## ordered In0.5Ga0.5N (P3m1, No. 156)
DFT-PBEsol results
arithmetic mean of the Voigt and Reuss shear moduli: 71.25 GPa
modulus of elasticity (Hill average): 185.1 GPa
elastic tensor component C11: 248.0 GPa
elastic tensor component C12: 105.7 GPa
elastic tensor component C13: 91.76 GPa

## ordered Si0.1Ge0.9 (Cm, No. 8)
PET-OMAD-S (machine-learned potential) results
arithmetic mean of the Voigt and Reuss shear moduli: 40.83 GPa
modulus of elasticity (Hill average): 101.7 GPa
Poisson's ratio νH in the Hill approximation: 0.246
hardness (Vickers, empirical estimate): 6.166 GPa
longitudinal wave speed cL in a polycrystal: 4.902 km s⁻¹
polycrystalline transverse sound velocity: 2.846 km s⁻¹

## ScSb5O12 (R-3m)
MACE-MPA-0 (machine-learned potential) results
arithmetic mean of the Voigt and Reuss shear moduli: 33.12 GPa
modulus of elasticity (Hill average): 89.74 GPa
elastic tensor component C11: 178.2 GPa
elastic tensor component C12: 62.29 GPa
elastic tensor component C13: 63.62 GPa
elastic tensor component C33: 190.6 GPa

## Cs4AsF (R-3m, No. 166)
SevenNet-0 (machine-learned potential) results
remark: doubtful: it relaxed to a cell whose proportions differ from the given one's by over 8%
arithmetic mean of the Voigt and Reuss shear moduli: 12.38 GPa
modulus of elasticity (Hill average): 31.79 GPa
elastic tensor component C11: 29.40 GPa
elastic tensor component C12: 14.44 GPa
elastic tensor component C13: 22.70 GPa
elastic tensor component C33: 66.40 GPa

## SrNbO2Se (P4/mmm)
MACE-MPA-0 (machine-learned potential) results
arithmetic mean of the Voigt and Reuss shear moduli: 41.26 GPa
modulus of elasticity (Hill average): 108.8 GPa
elastic tensor component C11: 251.2 GPa
elastic tensor component C12: 103.3 GPa
elastic tensor component C13: 32.65 GPa
elastic tensor component C33: 133.5 GPa

## Hg2ZnTe3 (C2, No. 5)
PET-OMat-S (machine-learned potential) results
arithmetic mean of the Voigt and Reuss shear moduli: 10.18 GPa
modulus of elasticity (Hill average): 25.08 GPa
Poisson's ratio νH in the Hill approximation: 0.233
longitudinal wave speed cL in a polycrystal: 1.987 km s⁻¹
polycrystalline transverse sound velocity: 1.173 km s⁻¹
Debye temperature from elastic constants: 122.1 K

## ordered Sc0.5Ga0.5N (R-3m, No. 166)
PET-OMAD-S+D3(BJ) (machine-learned potential) results
arithmetic mean of the Voigt and Reuss shear moduli: 108.7 GPa
modulus of elasticity (Hill average): 280.7 GPa
elastic tensor component C11: 435.5 GPa
elastic tensor component C12: 147.0 GPa
elastic tensor component C13: 110.9 GPa
elastic tensor component C33: 411.3 GPa

## AgW2O6 (Fm-3m, No. 225)
PET-OMAD-S (machine-learned potential) results
arithmetic mean of the Voigt and Reuss shear moduli: 104.3 GPa
modulus of elasticity (Hill average): 272.6 GPa
elastic tensor component C11: 537.7 GPa
elastic tensor component C12: 84.17 GPa
elastic tensor component C44: 58.26 GPa
Poisson's ratio νH in the Hill approximation: 0.307

## FePdPt2 (P4/mmm, No. 123)
PET-OMat-S (machine-learned potential) results
remark: not the ground state
arithmetic mean of the Voigt and Reuss shear moduli: 74.64 GPa
modulus of elasticity (Hill average): 197.2 GPa
elastic tensor component C11: 243.5 GPa
elastic tensor component C12: 156.9 GPa
elastic tensor component C13: 149.6 GPa
elastic tensor component C33: 251.6 GPa

## ordered NiS0.5Se0.5 (R-3m, No. 166)
MACE-MPA-0 (machine-learned potential) results
arithmetic mean of the Voigt and Reuss shear moduli: 41.24 GPa
modulus of elasticity (Hill average): 110.2 GPa
elastic tensor component C11: 176.3 GPa
elastic tensor component C12: 84.88 GPa
elastic tensor component C13: 88.14 GPa
elastic tensor component C33: 138.2 GPa

## CoNiCu (P3m1, No. 156)
EAM (force field) results
arithmetic mean of the Voigt and Reuss shear moduli: 70.33 GPa
modulus of elasticity (Hill average): 183.2 GPa
elastic tensor component C11: 276.0 GPa
elastic tensor component C12: 108.6 GPa
elastic tensor component C13: 82.78 GPa
elastic tensor component C33: 291.2 GPa

## Al3As2Sb (P3m1, No. 156)
PET-OMAD-S (machine-learned potential) results
arithmetic mean of the Voigt and Reuss shear moduli: 32.63 GPa
modulus of elasticity (Hill average): 82.97 GPa
elastic tensor component C11: 107.6 GPa
elastic tensor component C12: 38.31 GPa
elastic tensor component C13: 32.98 GPa
elastic tensor component C33: 121.4 GPa

## ordered NaIn0.5Ga0.5 (F-43m, No. 216)
SevenNet-l3i5 (machine-learned potential) results
arithmetic mean of the Voigt and Reuss shear moduli: 4.94 GPa
modulus of elasticity (Hill average): 13.75 GPa
elastic tensor component C11: 24.89 GPa
elastic tensor component C12: 19.60 GPa
elastic tensor component C44: 7.49 GPa
Poisson's ratio νH in the Hill approximation: 0.393

## wurtzite InP (P63mc)
DFT-PBEsol results
arithmetic mean of the Voigt and Reuss shear moduli: 31.81 GPa
modulus of elasticity (Hill average): 82.38 GPa
elastic tensor component C11: 113.0 GPa
elastic tensor component C12: 49.28 GPa
elastic tensor component C13: 36.91 GPa
experimental value: InP (F-43m): shear modulus = 34.3 GPa (isotropic average of measured elastic constants); InP (zincblende, F-43m): Young's modulus = 93.8 GPa (isotropic polycrystal average)

## Y4P3F3 (P2/m)
DFT-PBE results
arithmetic mean of the Voigt and Reuss shear moduli: 24.09 GPa
modulus of elasticity (Hill average): 64.89 GPa

## ordered InP0.5Sb0.5 (R3m, No. 160)
SevenNet-l3i5 (machine-learned potential) results
arithmetic mean of the Voigt and Reuss shear moduli: 18.90 GPa
modulus of elasticity (Hill average): 49.48 GPa
elastic tensor component C11: 68.25 GPa
elastic tensor component C12: 29.93 GPa
elastic tensor component C13: 27.97 GPa
elastic tensor component C33: 80.49 GPa

## In4PN3 (P-43m, No. 215)
PET-OMAD-S (machine-learned potential) results
arithmetic mean of the Voigt and Reuss shear moduli: 38.72 GPa
modulus of elasticity (Hill average): 103.7 GPa
elastic tensor component C11: 141.6 GPa
elastic tensor component C12: 90.25 GPa
elastic tensor component C44: 51.01 GPa
Poisson's ratio νH in the Hill approximation: 0.339

## NiSi2 (I4/mmm, No. 139)
SevenNet-l3i5 (machine-learned potential) results
remark: doubtful: it relaxed to a cell whose proportions differ from the given one's by over 8%
arithmetic mean of the Voigt and Reuss shear moduli: 56.06 GPa
modulus of elasticity (Hill average): 152.0 GPa
energy relative to the fluorite phase: 297.2 meV/atom
Poisson's ratio νH in the Hill approximation: 0.356

## InAlAsP (Pmm2, No. 25), at the lattice parameters of InGaAsP
PET-OMat-S (machine-learned potential) results
arithmetic mean of the Voigt and Reuss shear moduli: 34.27 GPa
modulus of elasticity (Hill average): 86.43 GPa

## NbW3Ge2Si6 (Cm, No. 8)
PET-MAD-S 1.6 (machine-learned potential) results
arithmetic mean of the Voigt and Reuss shear moduli: 159.0 GPa
modulus of elasticity (Hill average): 368.7 GPa

## Fe (Fm-3m, No. 225)
SevenNet-l3i5 (machine-learned potential) results
arithmetic mean of the Voigt and Reuss shear moduli: 68.82 GPa
modulus of elasticity (Hill average): 174.0 GPa
energy relative to bcc: 26.05 meV/atom
experimental value: Fe (Im-3m): shear modulus = 81.4 GPa (293 K), Young's modulus = 210 GPa (99% Fe)

## PbB2SiO6 (R-3)
SevenNet-0 (machine-learned potential) results
arithmetic mean of the Voigt and Reuss shear moduli: 54.72 GPa
modulus of elasticity (Hill average): 143.5 GPa
elastic tensor component C11: 293.6 GPa
elastic tensor component C12: 83.46 GPa
elastic tensor component C13: 89.94 GPa
elastic tensor component C33: 124.4 GPa

## MnFeGa2F10 (C2/m, No. 12)
DFT-PBE results
arithmetic mean of the Voigt and Reuss shear moduli: 33.29 GPa
modulus of elasticity (Hill average): 88.67 GPa
highest spin magnetic moment among all atomic sites: 4.066 μ_B

## CoRuNi2Ge4 (Pm, No. 6)
PET-OMat-S (machine-learned potential) results
arithmetic mean of the Voigt and Reuss shear moduli: 65.93 GPa
modulus of elasticity (Hill average): 172.5 GPa